First-principles data

formula & symmetry & system & measured & theory & remark & result \\
\hline
InGaS3 & R3c & - & - & PBE & - & density ρ 4.485 g/cm³; nearest-neighbor distance averaged over all atoms 2.437 Å; cell length a 6.447 Å; lattice parameter c 17.33 Å; mean nearest-neighbour (NN) distance of indium for a coordination number of 6 2.641 Å; mean nearest-neighbour (NN) distance of gallium for a coordination number of 6 2.534 Å \\
Hf2CO & R-3m & Va_O[0] defect, 28-atom host supercell, chemical potentials taken from the elemental phases & - & MACE-MPA-0 (machine-learned potential) & - & E_form 5.04 eV \\
B2 ScCu & Pm-3m & (110) surface, 9.2 Å film & - & PBE & - & surface energy per unit area 1.27 J m⁻² \\
rhombohedral Sb2Se3 & - & atomically thin sheet, 1L & Sb2Se3 (Pnma): electron affinity = 4.15 eV & PBE+D3 & - & electron affinity 4.88 eV \\
(100)-oriented WMoGe2Si2 surface & C2/m & t_film = 16.2 Å & - & PBE & - & work function φ 4.47 eV \\
WMo3S7Se & P3m1 & I_S defect (site 2 of 7), 1 out of 28 & - & PBE+D3(BJ) & - & calculated largest Eg near the Fermi energy 0.470 eV; calculated energy of the lowest unoccupied state relative to the highest occupied state 0.000 eV \\
t-Te & - & Se_Te defect, 1 out of 27 & - & PBE+D3(BJ) & doubtful: the k-mesh, or the interpolation on it, may be too coarse & cell length a 4.331 Å; lattice parameter c 6.020 Å; ⟨d⟩ from the doped site to its 2 NNs 2.676 Å; atomic volume change ΔΩ/Ω0 -0.712 % \\
AlBNP & P-6m2 & Si substituting for Al, 11.1% Si & - & r²SCAN+D3(BJ) & - & cell length a 3.136 Å; lattice parameter c 6.650 Å; ⟨d⟩ from the doped site to its 3 NNs 1.701 Å; atomic volume change ΔΩ/Ω0 -3.617 % \\
α-GeS & - & atomically thin sheet, 4 layers thick & GeS (orthorhombic (GeS-type, Pnma)): ionisation energy = 5.7 eV (photoemission) & HSE06@PBE & - & IP 5.26 eV \\
(11-20)-oriented RuPt surface & P-6m2 & t_film = 8.2 Å & - & r2SCAN & - & work function φ 5.01 eV \\
HfZr2N3 & C2/m & (010) surface, 4.8 Å film & - & PBEsol & - & work function φ 3.47 eV \\
hcp Sc & P63/mmc & (0001) surface, 10.2 Å film & Sc (hcp, P63/mmc): work function = 3.5 eV & rSCAN & - & work function φ 3.80 eV \\
Zr2S2SeTe & P3m1 & S_Te[0] defect, 24 atoms/cell & - & PBE+D3(BJ) & - & average outward relaxation of the first-neighbor shell around the defect -0.105 Å; maximum atomic displacement in the host lattice 0.255 Å \\
(11-20)-oriented GeSi2C2Sn surface & P3m1 & t_film = 7.1 Å & - & PBE & - & nearest-neighbor distance averaged over all atoms 1.982 Å; vertical distance between the film's topmost and bottommost nuclei 6.931 Å; shortest interatomic distance 1.793 Å \\
In2AlGaO6 & R3 & - & - & r2SCAN & - & electron band mass 0.25 m_e \\
(010)-oriented Li2GaAlO4 surface & C2/m & t_film = 5.8 Å & - & HSE06@PBE & - & IP 7.60 eV \\
PtNiGeSi & Pmc2_1 & - & - & PBEsol & - & cell length a 3.508 Å; unit cell dimension b 5.897 Å; lattice parameter c 5.411 Å; density ρ 10.52 g/cm³; nearest-neighbor distance averaged over all atoms 2.339 Å; shortest interatomic distance 2.328 Å \\
(110)-oriented Ti2CN surface & P4/mmm & t_film = 8.6 Å & - & PW91 & - & DOS near EF (about ±0.2 eV) 0.253 states/eV per atom \\
Cu3TeS3Cl & R3m & Br_Cl defect, 1 out of 4 & - & PET-OMAD-S (machine-learned potential) & - & ΔE_sub 0.32 eV \\
MgZnCd6S3Se5 & Cm & - & - & PET-OMat-S (machine-learned potential) & - & aggregate shear-wave velocity VS 1.892 km s⁻¹; elastic-constant Debye temperature TD 210.2 K \\
Mo4SSe7 & Pm & Sb substituting for Se (site 5 of 7), 1 in 14 & - & HSE03 & - & calculated largest Eg near the Fermi energy 0.992 eV; calculated energy of the lowest unoccupied state relative to the highest occupied state 0.000 eV \\
(001)-oriented FeTi2S2Se2 surface & C2/m & t_film = 10.5 Å & - & PBE & doubtful & work function φ 4.75 eV \\
Ti5VO10 & Amm2 & - & - & HSE06 & - & max. atomic spin moment ms 1.694 μ_B \\
HfTe2 & P-3m1 & atomically thin sheet, 2 layers thick & - & optB88-vdW & - & work function φ 4.97 eV \\